Computed values

crystal	symmetry	case	measured	theory	remark	result
Co₅SiP₂	#1	-	-	r2SCAN+rVV10	the magnetic order is undecided	site magnetic moment (max.) 0.75 μ_B
Mg₂V₃O₈(10-10) slab	#186	-	-	r²SCAN	-	γ_surf 1.21 J/m^2
LaAuSb₂	#129	-	volume 25.66 Å³/atom (diffraction)	r2SCAN+rVV10	-	volume per atom 26.1 Å³ per atom
GdIBr	#186	-	-	r2SCAN+rVV10	-	ΔEf -1.74 eV atom⁻¹
AgGaSiO5	P4/nmm	-	-	r²SCAN	-	calculated bandgap 0.00 eV
Cs₃CoFe₃O₈	#156	-	-	HSE	-	site magnetic moment (max.) 3.68 μ_B; saturation magnetisation μ_0M_s 0.00 T; magnetic energy difference ΔE = E_other − EFM (lowest-energy other order) -440 meV per magnetic atom
Fe5SiB2	I4/mcm	(111) surface	-	r²SCAN	-	γ_surf 2.47 J/m^2
LaPrAl₂O₆	#155	-	-	r²SCAN	4f levels left out	calculated minimum direct band gap 4.46 eV
Cu₂MnSnO₄	#12	-	-	r2SCAN+U	-	magnetic energy difference ΔE = E_other − EFM (lowest-energy other order) -6 meV per magnetic atom
FeAl₃(100) slab	#123	-	-	r²SCAN	-	γ_surf 1.34 J/m^2
BaTi(BO₃)₂	#163	-	-	r2SCAN+rVV10, harmonic	-	min ω_opt(Γ) (r2SCAN, < 0 if imaginary) 53 cm^-1; max. phonon frequency at q = 0 (r2SCAN, without NAC) 1240 cm^-1; r2SCAN minimum phonon frequency ω_min over cell-doubling modes (< 0 if imaginary) -8 cm^-1; maximum phonon frequency (r2SCAN) 1419 cm^-1
Fe₂F₇	#74	-	-	r2SCAN+U	-	incompressibility 30 GPa
Sr₃La₂Sb₄	#4	-	-	r²SCAN	-	density ρ 5.35 g cm⁻³; decomposition energy (negative if stable) 34 meV per atom; E_coh 3.97 eV atom⁻¹
CoPd₂CuGe₂	#12	double counting: fixed, bands: r2scan, kelvin: 600	-	r2SCAN+DMFT at 600 K with a fixed double counting, paramagnetic	-	Eg (DMFT, paramagnetic) 0.0 eV; largest long-time local moment (z component, paramagnetic DMFT) 0.49 μ_B; largest single-axis instantaneous local moment from dynamical mean-field theory 1.44 μ_B
K2Ba2GaGe2	P-3m1	-	-	r²SCAN	-	volume per atom 42.1 Å³ per atom
La₃InO₆	#14	-	-	r²SCAN	-	volume per atom 15.6 Å³ per atom
Co₄Fe₈V₃O₁₈(PO₄)₃	#5	-	-	r2SCAN+U	-	density ρ 4.19 g cm⁻³; decomposition energy (negative if stable) 36 meV per atom
In₂V₂Te₅	#194	-	-	r2SCAN+rVV10	-	ΔEf -0.52 eV atom⁻¹
MgSb2SiTe6	P-3	-	-	PET-MAD, harmonic, on a structure that the potential relaxed and DFT didn't	-	frequency of the softest zone-centre optic mode with a machine-learning interatomic potential (negative when imaginary) 7 cm^-1; highest Γ-point phonon frequency without LO-TO splitting (machine-learning potential) 483 cm^-1; lowest vibrational wavenumber among modes that double the unit cell (machine-learned force field, negative when imaginary) 5 cm^-1; largest imaginary phonon frequency from a machine-learning potential (given as negative, 0 if none) 0 cm^-1; maximum phonon frequency (machine-learning potential) 484 cm^-1; average vibrational frequency calculated with a machine-learned force field 122 cm^-1
TiNbAs₂(001) slab	#11	-	-	r²SCAN	-	γ_surf 1.32 J/m^2
MoMnC	#33	double counting: fixed, bands: pbesol, kelvin: 600	-	PBEsol+DMFT at 600 K with a fixed double counting	-	magnetic-ion character at the poorer band edge in DMFT, set to 0 if gapless or if a wide band determines the gap 0.00 %
Cr₅C₂Se	#65	-	-	r²SCAN	-	site magnetic moment (max.) 3.63 μ_B; saturation magnetisation μ_0M_s 0.12 T; magnitude of the spin polarization at the Fermi level 40 %
Pb₅O₄	#57	-	-	r2SCAN+rVV10	-	ΔEf -1.11 eV atom⁻¹
PtGeO₃	#51	-	-	r²SCAN	-	ΔEf -1.10 eV atom⁻¹